With HSE06, we obtain for ordered Mg0.5Cd0.5Se (P-4m2) (on the lattice of MgCdS2) a compression modulus of 87 GPa. Calculations on Cs3Cl2Br (P-6m2) with LDA yield a compression modulus of 19 GPa. With PBEsol, we obtain for RhCu6Pt (P-6m2) a compression modulus of 195 GPa. With SevenNet-0 (machine-learned potential), we obtain for LiAuF2 (R-3m) a compression modulus of 59 GPa. Calculations on LiYbTe2 (Fd-3m) with PBEsol yield a compression modulus of 38 GPa. With PBEsol, we obtain for Au5In (P2/m) a compression modulus of 152 GPa. With HSE06, we obtain for Zr2TaC2 (C2/c) a compression modulus of 197 GPa. With PET-MAD-S 1.6 (machine-learned potential), we obtain for TiRhCuSn (F-43m) (remark: doubtful: the cell is unstable against strain in DFT) a compression modulus of 154 GPa. With PBEsol, we obtain for Cs2AgCl (Cmcm) a compression modulus of 10 GPa. With PBEsol, we obtain for CrPt4Zn (P4/mmm) (remark: not the ground state) a compression modulus of 257 GPa. With rigid-ion Morse (force field), we obtain for TiGeO4 (I-4m2) a compression modulus of 213 GPa. Calculations on ordered Ba0.25Ca0.75Se (Cmmm) with MACE-MPA-0 (machine-learned potential) yield a compression modulus of 44 GPa. Measurements on Hf0.5Ti0.5O2 (columbite-type (alpha-PbO2), disordered cations, Pbcn) find a bulk modulus of 147 GPa (ceramic, 300 K, high-pressure x-ray diffraction). With BEEF-vdW, we obtain for ordered Hf0.5Ti0.5O2 (Cmmm) a compression modulus of 208 GPa. Calculations on ZnAl4As4S (R3m) with HSE06 yield a compression modulus of 74 GPa. With PET-OMat-S (machine-learned potential), we obtain for HfTa2VC3 (R3m) a compression modulus of 231 GPa. Calculations on BaSrHgGe (F-43m) with r2SCAN yield a compression modulus of 34 GPa. With MACE-MPA-0 (machine-learned potential), we obtain for Zr2V6SiGe3 (C2) a compression modulus of 146 GPa. Calculations on RhCu2 (Cmcm) with r2SCAN yield a compression modulus of 191 GPa. Calculations on silicon(IV) fluoride (I-43m) with rVV10 yield a compression modulus of 10 GPa. With PBEsol, we obtain for Lu4ZrAg5 (P4/mmm) a compression modulus of 89 GPa. With PET-OMAD-S (machine-learned potential), we obtain for Mg4In4Ge (Cm) a compression modulus of 42 GPa. Calculations on CaCuAs (I4_1md) with MACE-MPA-0 (machine-learned potential) yield a compression modulus of 64 GPa. Calculations on CoPtNi3Al3 (P4mm) with r2SCAN yield a compression modulus of 199 GPa. Calculations on CaBeAsH (P3m1) with PBEsol yield a compression modulus of 68 GPa. Calculations on Cu2ZnSnS2Se2 (Fmm2) with PBEsol yield a compression modulus of 73 GPa. With PET-MAD-S 1.6 (machine-learned potential), we obtain for Y2As (P4/nmm) a compression modulus of 64 GPa. Calculations on Al4N3P (R3m) with PET-OMat-S (machine-learned potential) yield a compression modulus of 140 GPa. Calculations on Y2MnS4 (Fd-3m) with PET-OMat-S (machine-learned potential) yield a compression modulus of 65 GPa. With BEEF-vdW, we obtain for ZrTa3 (Fm-3m) (on the lattice of TiTa3) a compression modulus of 210 GPa. Calculations on Zn5CdS2Se4 (P1) with Stillinger-Weber (force field) yield a compression modulus of 73 GPa. With PBEsol, we obtain for copper(I) antimonide (Pm-3m) a compression modulus of 127 GPa. With MACE-MPA-0 (machine-learned potential), we obtain for CsYS2 (P6_3/mmc) a compression modulus of 41 GPa.